Computed values

At the vdW-DF-cx level, a neutral Sb vacancy (9-fold site) in K2NaInSb2 in Cmce (24-atom cell) (remark: doubtful: the moment doesn't fit the electron count, so bands are partly filled on this k-mesh) shows a calculated largest eigenvalue gap in the neighborhood of the Fermi level of 0.431 eV and a calculated energy of the lowest unoccupied state relative to the highest occupied state of 0.000 eV.
According to HSE06, Sb substituting for Se in chalcopyrite CuAlSe2 in I-42d (1 in 16) has a calculated largest eigenvalue gap in the neighborhood of the Fermi level of 1.561 eV and a calculated energy of the lowest unoccupied state relative to the highest occupied state of 0.000 eV. Measurements on undoped CuAlSe2 (chalcopyrite, I-42d) find a band gap of 2.67 eV (298 K).
At the GW (G₀W₀@r2SCAN) level, chlorine substituting for oxygen in rhombohedral SrLa₂RuO₆ in R3̄ (substitution level 1/24) (remark: doubtful) shows a calculated largest eigenvalue gap in the neighborhood of the Fermi level of 1.233 eV and a calculated energy of the lowest unoccupied state relative to the highest occupied state of 1.233 eV.
According to LDA, Sb substituting for S (site 1 of 3) in orpiment (As2S3) in P21/c (1 in 24) has a calculated largest eigenvalue gap in the neighborhood of the Fermi level of 0.889 eV and a calculated energy of the lowest unoccupied state relative to the highest occupied state of 0.185 eV. As measured, undoped As2S3 (monoclinic, P21/c) has a band gap of 2.5 eV.
At the HSE06 level, a neutral lithium vacancy (4-fold site) in triclinic Cs₂Li₂TiO₄ in P1̄ (supercell of 36 atoms) shows a calculated largest eigenvalue gap in the neighborhood of the Fermi level of 4.957 eV, a calculated energy of the lowest unoccupied state relative to the highest occupied state of 0.345 eV, a net spin magnetisation per cell of 1 μB and a highest spin magnetic moment among all atomic sites of 0.450 μB.
According to SOGGA, arsenic substituting for sulfur (site 2 of 3) in monoclinic ordered GeS₀.₃₇₅Se₀.₆₂₅ in Pm (substitution level 1/6) has a calculated largest eigenvalue gap in the neighborhood of the Fermi level of 0.415 eV and a calculated energy of the lowest unoccupied state relative to the highest occupied state of 0.000 eV.
According to HSE06, bismuth substituting for zirconium in tetragonal Ba₂ZrTiO₆ in P4mm (substitution level 1/4) (remark: doubtful: a hybrid seldom loses a moment, so this one has probably kept a false state from its start) has a calculated largest eigenvalue gap in the neighborhood of the Fermi level of 2.053 eV, a calculated energy of the lowest unoccupied state relative to the highest occupied state of 0.000 eV, a net spin magnetisation per cell of 0.000 μB and a highest spin magnetic moment among all atomic sites of 0.000 μB. In the lab, undoped Ba2ZrTiO6 (alloy, Pm-3m) shows a band gap of 3.3 eV (diffuse reflectance).
At the DSH level, Sb substituting for S in Ag2SO3 in P21/c (1 in 8) shows a calculated largest eigenvalue gap in the neighborhood of the Fermi level of 2.933 eV, a calculated energy of the lowest unoccupied state relative to the highest occupied state of 1.342 eV, a net spin magnetisation per cell of 1 μB and a highest spin magnetic moment among all atomic sites of 0.249 μB. Measurements on undoped Ag2SO3 (P21/c) find an optical gap of 3.31 eV (powder, UV-vis diffuse reflectance).
At the HSE06 level, monoclinic Cd₉Hg₆Te₂Se₁₃ in Cm (widely separated impurity pair) shows a calculated largest eigenvalue gap in the neighborhood of the Fermi level of 0.727 eV, a calculated energy of the lowest unoccupied state relative to the highest occupied state of 0.727 eV and an energy of the pair relative to the two isolated defects of -0.141 eV.
According to r2SCAN+D3(BJ), monoclinic HgZnSTe in P2 has a calculated largest eigenvalue gap in the neighborhood of the Fermi level of 0.851 eV and a calculated energy of the lowest unoccupied state relative to the highest occupied state of 0.851 eV.
At the DSH level, a neutral Ga vacancy (next to 1 In and 3 Se) in InGa2TeSe2 in P3m1 (48-atom cell) (remark: doubtful) shows a calculated largest eigenvalue gap in the neighborhood of the Fermi level of 0.684 eV and a net spin magnetisation per cell of 1 μB.
At the CAM-B3LYP level, Co substituting for Ga (site 2 of 2) in beta-Ga2Se3 in Cc (1 in 12) (remark: doubtful) shows a calculated largest eigenvalue gap in the neighborhood of the Fermi level of 2.810 eV. Experimentally, undoped Ga2Se3 (β, Cc) has a band gap of 1.96 eV (300 K, indirect, electroabsorption).